formula  symmetry  method  remark  volume [Å3/atom]  experiment
Pt$_2$Ni$_3$  I4/mmm, tetragonal  CHGNet 0.3.0 (machine-learned potential)  -  13  -
MnGaSn  I4/mmm, tetragonal  r2SCAN  doubtful  19  -
Au$_8$AgIn$_2$  Immm, orthorhombic  r2SCAN  -  19  -
Mg8Ga  I4/mmm  PBEsol  -  21  -
Ir$_5$Pd  P4/mmm, tetragonal  PBEsol  -  14  -
Zn$_7$S$_3$Te$_2$Se$_2$  Imm2, orthorhombic  Stillinger-Weber (force field)  -  23  -
BaCu$_2$HfSe$_4$  I222, orthorhombic  HSE06  -  28  -
Ca2MgNi2  Immm  PBEsol  -  20  -
SrPdSi  P2$_1$3, cubic  r2SCAN  -  23  -
BaSrPdAg  C2, monoclinic  PET-OMat-S (machine-learned potential)  -  32  -
CaOCl  C2/m, monoclinic  r2SCAN+D3(BJ)  -  19  -
Rb$_2$ZrCl$_4$Br$_2$  C2/m, monoclinic  r2SCAN+SOC  -  32  -
CuZnCdInS$_4$  I$\bar{4}$, tetragonal  r2SCAN  -  22  -
CoPdNi  C2/m, monoclinic  r2SCAN  -  12  -
ordered InSe$_{0.75}$S$_{0.25}$  Pm, monoclinic  HSE06+D3  -  29  -
SrCaIr4In4  Cmmm  r2SCAN  -  22  -
ordered Hf$_{0.5}$Ti$_{0.5}$N  I4$_1$/amd, tetragonal  PBEsol  -  10  -
InPd$_4$Sb$_3$  Imm2, orthorhombic  HSE06  -  20  -
Cd$_4$Hg$_2$S$_3$Te$_3$  Cm, monoclinic  PBEsol  -  29  -
Ag$_2$AuNTe$_4$  P$\bar{4}$2$_1$m, tetragonal  vdW-DF3-opt1  -  27  -
CoCrO4  Cmcm  PBEsol  doubtful  10  volume 11.92 Å³/atom (diffraction)
Ta$_3$Ag$_2$  Fmmm, orthorhombic  vdW-DF3-opt1  -  17  -
Ba2Pt3  Cmce  r2SCAN  -  25  -
In$_3$PAs$_2$  Imm2, orthorhombic  PBEsol  -  27  -